Q: What does PBEsol give for SnFeMnTa (No. 216)?
A: The atomic volume is 13.9 Å³ per atom.

Task: estimate the r2SCAN+SOC result for the (001) surface of PtMg2Sr (No. 63) (t_film = 12.2 Å).
Answer: E_vac − E_F 3.33 eV

Q: What does HSE06 give for Ge substituting for Mo in ZnMoO4 (P2/c) (1 in 4)?
A: The calculated largest E_g near the Fermi energy is 2.363 eV, the calculated energy gap between occupied and unoccupied states is 2.363 eV, the net spin magnetic moment per cell is 2 Bohr magnetons and the largest local magnetic moment (spin contribution) is 0.833 Bohr magnetons.
When undoped ZnMoO4 (wolframite, P2/c) is measured, the band gap is 3.22 eV.

Task: estimate the r2SCAN result for the (001) surface of AlCr4Te8 (No. 216) (t_film = 11.1 Å).
Answer: surface energy γ 0.26 J/m2

Q: What does PBEsol give for the (11-20) surface of ScSe (No. 187) (t_film = 12.6 Å)?
A: The surface energy γ is 1.01 J/m2.

Task: estimate the PBEsol result for Cl on the Br site in K2PtCl6-type RuK2Br6 (1-in-24 replacement).
Answer: electronic DOS in a window of about ±0.4 eV centered on the Fermi energy 0.470 states/eV per atom, spin polarization near the Fermi level -69.50 %, net spin magnetic moment per cell 8 Bohr magnetons and largest local magnetic moment (spin contribution) 1.333 Bohr magnetons

Task: estimate the TM result for a (100)-oriented slab of SnAgPd4 (around 8 Å in thickness, indices relative to the ordered structure's axes, outermost Pd exchanged for Cu).
Answer: E_vac − E_F 4.44 eV

Task: estimate the HSE06 result for Bi on the Sb site (site 1 of 3) in LiSb3O4Cl2 (No. 38) (1-in-9 replacement).
Answer: calculated largest E_g near the Fermi energy 3.035 eV and calculated energy gap between occupied and unoccupied states 3.035 eV

Q: What does r2SCAN give for a neutral As-on-Sn antisite in SnSi2As4 (No. 111) (periodic cell with 28 atoms)?
A: The average displacement of first-nearest-neighbor atoms away from the defect site is -0.066 Å and the largest displacement magnitude among host-lattice atoms is 0.092 Å.

Q: What does r2SCAN give for a neutral Co vacancy (site 3 of 4) in Ta2NbMoCo8 (P3m1) (36-atom cell) (remark: doubtful: two programs disagree under PBEsol)?
A: The net spin magnetic moment per cell is 41.59 Bohr magnetons.

Q: What does WC give for a neutral missing Au atom (next to 5 Au and 5 Mn) in AlAu3Mn2 (No. 99) (pure-element reservoirs, 24-atom supercell) (remark: doubtful: it includes the strain energy of another functional's geometry)?
A: The defect formation enthalpy ΔH_f is 1.82 eV.

Task: estimate the SevenNet-0 (machine-learned potential) result for a neutral missing Se atom (next to 3 Co and 1 Cu) in Co4FeCuSe8 (No. 119) (pure-element reservoirs, 28-atom supercell) (remark: not the ground state).
Answer: defect formation enthalpy ΔH_f 1.62 eV

Task: estimate the r2SCAN result for the (11-20) surface of SnGe4Se4Te (No. 160) (t_film = 4.0 Å).
Answer: electron affinity χ 3.89 eV

Q: What does r2SCAN+D3(BJ)-ATM+SOC give for the (010) surface of La6GeTe3S2 (No. 12) (t_film = 6.4 Å)?
A: The E_vac − E_F is 2.45 eV.

Q: What does HSE06 give for the (110) surface of HfZrCoNi (Amm2) (7.6 Å film) (remark: doubtful: it includes the strain energy of another functional's geometry)?
A: The surface energy γ is 1.95 J/m2.

Task: estimate the r2SCAN result for D022 Al3Nb.
Answer: cell length a 3.831 Å and lattice parameter c 8.568 Å
As measured, it has a = 3.845, c = 8.601 Å (diffraction).

Task: estimate the PET-OMat-S (machine-learned potential) result for HfAuN (Pmmn) (remark: doubtful).
Answer: softest optical mode frequency at q = 0 (negative if unstable) 49.43 cm⁻¹

Q: What does r2SCAN give for Pd on the Ta site in TaKO3 (No. 221) (1-in-7 replacement)?
A: The substitution energy is 11.54 eV.

Q: What does PBEsol give for Fe on the Nb site in a sheet of NbTe2 (1-in-12 replacement)?
A: The substitution energy is 0.72 eV.

Q: What does HSE06 give for In substituting for Si (site 2 of 2) in Pd2Si (P31m) (1 in 9)?
A: The electronic DOS in a window of about ±0.4 eV centered on the Fermi energy is 0.202 states/eV per atom.

Task: estimate the BLYP result for the (110) surface of Ag3PTe4 (No. 31) (t_film = 11.3 Å).
Answer: electron affinity χ 3.93 eV

Q: What does vdW-DF3-opt2 give for the (001) surface of NiRh8 (No. 139) (t_film = 7.5 Å) (remark: doubtful: it includes the strain energy of another functional's geometry)?
A: The surface energy γ is 2.78 J/m2.

Task: estimate the vdW-DF2 result for Mn substituting for Cu in Co4NiCu (P-6) (1 in 6).
Answer: electronic DOS in a window of about ±0.4 eV centered on the Fermi energy 1.131 states/eV per atom, spin polarization near the Fermi level -52.12 % and largest local magnetic moment (spin contribution) 2.489 Bohr magnetons

Q: What does PBEsol give for a (010)-oriented slab of NbW2TiO8 (around 10 Å in thickness, indices relative to the ordered structure's axes, outermost O exchanged for S)?
A: The calculated bandgap is 0.00 eV.